NaMg₂AlSe₄ [I4̄2m] was studied in PBEsol, where its ΔH_f equals -1.09 eV atom⁻¹.
TiZr₂V [F4̄3m] was studied in PBEsol+SOC, where its DOS within ~0.2 eV of E_F equals 1.729 states/eV per atom, its maximum site-projected spin moment equals 1.769 μB and its max. abs. orbital moment on a single atom equals 0.034 μB.
Within PET-MAD-S 1.6 (machine-learned potential), TaNbCuAl₃ [R3m] is found to have a min. optical phonon freq. at Γ (imag. as negative) of 117.4 1/cm.
Ti₆AgSn [P6̄m2] was studied in PBEsol (remark: doubtful), where its ρ(300 K) equals 128.4 micro-ohm cm.
Within r2SCAN, InAl₃P₂Sb₂ [R3m] is found to have a ΔH_f of -0.38 eV atom⁻¹.
Within r2SCAN, cubic Ca2Sn [Fm-3m] is found to have a Poisson's ratio (Hill) of 0.217, a speed of sound (longitudinal, polycrystalline) of 4.568 km s⁻¹, a speed of sound (shear waves, polycrystal) of 2.747 km s⁻¹ and a Debye temperature Θ_D from the average sound velocity of 274.2 K.
ScCuS₂ [R3m] was studied in r2SCAN, where its direction-averaged n(0) equals 3.009.
Within PBEsol, Sc₂Se₃ (scandium(III) selenide) [C2/m] is found to have a cell volume per atom of 23.2 Å3/atom.
Within LDA, AgAlO₂ (silver aluminate) [P6₃/mmc] (+1% uniaxial strain along [0001]) is found to have a cell volume per atom of 10.8 Å3/atom. In the lab, unstrained AgAlO2 (P63/mmc) shows a volume of 11.09 Å³/atom (diffraction).
Within PBEsol, K₂LiNbO₄ [I4̄] (remark: without LO-TO splitting) is found to have a highest-frequency Γ mode without LO–TO splitting of 810 1/cm.
Within r2SCAN, SrAgAuAl₃ [P6₃/mmc] is found to have a ΔH_f of -0.44 eV atom⁻¹.
Within PET-OMat-S (machine-learned potential), MnAuGa [P6₃/mmc] is found to have a cell volume per atom of 16.2 Å3/atom.
WNb₃Si₃Ge [Pm] was studied in BEEF-vdW, where its DOS within ~0.2 eV of E_F equals 0.486 states/eV per atom.
IrNiCuAl [F-43m] was studied in PBEsol, where its ΔH_f equals -0.38 eV atom⁻¹.
Within optPBE-vdW, SrCaCd₂ [Fm3̄m] is found to have a min. optical phonon freq. at Γ (imag. as negative) of 62.28 1/cm.
Within HSE06, Rh₂In₃ [P3̄m1] (at 4 GPa) is found to have a min. optical phonon freq. at Γ (imag. as negative) of 111.2 1/cm.
Within PBEsol, NaNbO3 [P4mm] is found to have a computed E_g of 1.69 eV. Experiment gives NaNbO3 (Pbcm) a band gap of 3.4 eV (approximate typical value).
Within r2SCAN+D3(BJ), CaMgAsCl [R3̄m] is found to have a cell volume per atom of 24.2 Å3/atom.
Within r2SCAN+rVV10, r-boron nitride (at 1 GPa) is found to have a change in cell volume of -2.292 %.
Within PBEsol, CaMg₃Zn [I4mm] is found to have a min. optical phonon freq. at Γ (imag. as negative) of 111.5 1/cm.
CoPdPt₂N [P4/mmm] was studied in r2SCAN+SOC, where its computed E_g equals 0.00 eV.
γ′-tetranickel nitride (-1.6% biaxial strain in the (001) plane) was studied in LDA, where its magnetic moment equals 0.20 μB/atom.
ZrIrCu [Cmcm] (at 20 GPa) was studied in r2SCAN, where its lattice parameter a equals 4.082 Å, its lattice parameter b equals 8.879 Å, its lattice constant c equals 4.958 Å, its crystallographic density D_x equals 12.83 g cm⁻³, its average nearest-neighbour interatomic distance equals 2.558 Å and its minimum first-shell coordination distance d_min of Zr equals 2.651 Å.
Hf₃NbNi₂ [Fmm2] was studied in HSE06, where its DOS within ~0.2 eV of E_F equals 0.792 states/eV per atom.